First-principles data

Li2TiSiO5 in P4/nmm (+0.75% biaxial strain in the (001) plane) was studied in HSEsol, where its calculated energy band gap equals 5.12 eV.
Ag3Au2InSn2 in Pm (-0.8% [001] uniaxial strain) was studied in r2SCAN, where its calculated energy band gap equals 0.00 eV.
Within PBE, MgO is found to have a calculated energy band gap of 4.49 eV. When it is measured, the band gap is 8.0 eV (NaCl type).
Within HSE06@PBE, In2GaAlO6 in P-6m2 (+0.8% uniaxial strain along [0001]) is found to have a calculated energy band gap of 3.42 eV.
HfSe2 in P42/nmc was studied in HSE06@PBE, where its calculated energy band gap equals 0.98 eV. Measurements on HfSe2 (P-3m1) find a band gap of 1.0 eV (295 K, scanning tunnelling spectroscopy).
Within GLLB-SC, Si2GeO6 in C2 (+1.5% [100] uniaxial strain) is found to have a calculated energy band gap of 7.81 eV.
rock-salt NaBr in Fm-3m (under an applied pressure of 6 GPa) was studied in GW (G0W0 from LDA), where its calculated energy band gap equals 7.16 eV. Experiment gives NaBr (Fm-3m) at ambient pressure a band gap of 7.1 eV.
SiGe in F-43m (lattice fixed to that of SiSn) was studied in LDA, where its calculated energy band gap equals 0.00 eV. Experimentally, Si0.5Ge0.5 (alloy, amorphous) has an optical gap of 1.43 eV (film, hydrogenated a-Si,Ge:H, about 50 at.% Ge, magnetron sputtered, Tauc plot).